formula & symmetry & method & volume [Å³ per atom] & expt. \\
\hline
B12 Y1 & Fm$\bar{3}$m & PET-OMAD-S (machine-learned potential) & 8.0 & volume 8.11 Å³/atom (diffraction) \\
Al2 O3 & R3m & r²SCAN & 9.0 & Al2 O3 (R-3c): volume 8.53 Å³/atom (diffraction) \\
Cd2 Hg3 Se1 Te4 & Imm2 & PBE & 35.8 & - \\
Li1 Na1 Nb2 O6 & R3 & MACE-MPA-0+D3(BJ) (machine-learned potential) & 11.6 & - \\
Co2 Ge2 Y1 & I4/mmm & PET-OMat-S (machine-learned potential) & 15.9 & - \\
Ga2 Mg1 Sc2 & P4/mbm & r²SCAN & 19.9 & volume 20.07 Å³/atom (293 K, diffraction) \\
C14 TaCo$_{2}$ & - & PBEsol & 12.2 & TaCo2 (Fd-3m): volume 12.59 Å³/atom (diffraction) \\
Cu5 Ni1 & C2/m & PBEsol & 11.1 & - \\
CuAu-ordered Ga$_{2}$AsP & - & MS2 & 21.8 & - \\
S2 Ti1 V1 & Pmc2$_{1}$ & PET-MAD-S 1.6 (machine-learned potential) & 14.5 & - \\
zinc-blende CoN & - & PET-OMat-S (machine-learned potential) & 9.6 & - \\
Ga3 In1 Se4 & Cm & PBE+D3(BJ) & 25.7 & - \\
thortveitite-type In$_{2}$Si$_{2}$O$_{7}$ & - & PBE+D3(BJ) & 12.3 & volume 11.89 Å³/atom (300 K, diffraction) \\
L12 Fe3Ni & Pm-3m & PET-OMat-S (machine-learned potential) & 10.4 & - \\
PtPdNi2SiGe3 & Pm & r²SCAN & 14.5 & - \\
Bi2 Sb2 Se3 Te3 & Cm & PBE & 33.1 & - \\